According to r2SCAN, rhombohedral barium titanate (R3m) (nonmagnetic calculation) has a volume per atom of 13.0 Å^3/atom. As measured, BaTiO3 (R3m) has a volume of 12.84 Å³/atom (diffraction).

According to HSE06, dithallium tritelluride (Tl₂Te₃) (C2/c) has a calculated bandgap energy of 1.11 eV. Measurements on Tl2Te3 (C2/c) find a band gap of 0.7 eV.

According to r2SCAN, cerium vanadium boride (CeVB₃) (P2₁/m) has a formation energy per atom of -0.66 eV atom⁻¹.

At the r2SCAN level, GdPtAg (Pnma) shows a volume per atom of 20.9 Å^3/atom.

According to r2SCAN, lithium strontium arsenide (Li₂SrAs₂) (I4/mmm) has a calculated density of 4.07 g/cm³, an energy relative to competing phases of -13 meV per atom and an E_coh per atom of 3.13 eV atom⁻¹.

According to r2SCAN, MgCrB4 (P6/mmm) (no spin) has a calculated density of 3.92 g/cm³, an E_coh per atom of 5.20 eV atom⁻¹ and a Fermi-level density of states of 0.30 per eV per atom.

According to PBE0, cesium hexafluorogermanate (Cs₂GeF₆) (Fm3̄m) has a volume per atom of 21.1 Å^3/atom. As measured, Cs2GeF6 (Fm-3m) has a volume of 20.18 Å³/atom (diffraction).

At the r²SCAN linear response, mean field level, cubic perovskite KOsO₃ shows a linear-response MFA antiferromagnetic transition temperature T_N of 986 K.

According to PBE, intermetallic BaMgPt (Pnma) has a calculated bandgap energy of 0.00 eV.

According to r2SCAN, thulium lutetium sulfide (Tm₂Lu₄S₉) (P1) has a calculated density of 6.10 g/cm³ and an energy relative to competing phases of 30 meV per atom.

At the r²SCAN+rVV10 level, neodymium silver selenide (NdAgSe₂) (P4̄2₁m) shows a volume per atom of 26.2 Å^3/atom.

According to G0W0@r²SCAN, nickel cobalt oxide (NiCoO₂) (R3̄m) (start: r²SCAN) has a r2SCAN+G0W0 band gap of 1.99 eV, a minimum spin-conserving direct band gap (r2SCAN+G0W0) of 2.51 eV, a CBM exchange splitting ΔE_ex (G₀W₀/r²SCAN) of 0.35 eV and an exchange splitting of the valence band maximum from G₀W₀ on top of r²SCAN of 1.11 eV.

According to r2SCAN, intermetallic RbAu₄In₆ (P6̄m2) has a volume per atom of 23.6 Å^3/atom. Experimentally, it has a volume of 23.05 Å³/atom (293 K, diffraction).

At the r²SCAN+rVV10 level, Mg₄OF₆ (P6₃mc) shows a net magnetic moment μ of 0.00 μB/atom.

According to PBEsol, samarium thallium silicide (Sm₄Tl₃Si₂) (Cmmm) (remark: 4f moments left out) has a net magnetic moment μ of 0.00 μB/atom.

According to r2SCAN, thallium bismuth oxide (Tl₈Bi₂O₇) (P2) (nonmagnetic calculation) has a volume per atom of 23.1 Å^3/atom.

According to DD-RSH-CAM with spin-orbit coupling, Na2AgAs (Cmcm) has a calculated E_g^dir − E_g (DD-RSH-CAM) of 0.00 eV.

According to r2SCAN, intermetallic Gd₂Pt₂Zn (Cmmm) has a calculated density of 11.49 g/cm³, an energy relative to competing phases of 111 meV per atom, an E_coh per atom of 5.17 eV atom⁻¹ and a Fermi-level density of states of 0.60 per eV per atom.

According to PBE, scandium nickel silicide (Sc₆NiSi₂) (I4/mcm) has a formation energy per atom of -0.47 eV atom⁻¹.

According to rev-vdW-DF2, (SO2)(SCl3)(SO3Cl) (P1) has a volume per atom of 20.9 Å^3/atom.

According to r2SCAN, Ni₃SiH (Pm3̄m) has a calculated bandgap energy of 0.00 eV.

According to r²SCANh, magnesium beryllium sulfide (MgBeS₂) (P3m1) has a volume per atom of 16.8 Å^3/atom.

At the HSE06 level, Ar₂LaInF₆ (Fm3̄m) shows a volume per atom of 17.7 Å^3/atom.

According to r2SCAN, cesium platinum oxide (Cs₂PtO₂) (Immm) (nonmagnetic calculation) has a bulk modulus B of 60 GPa.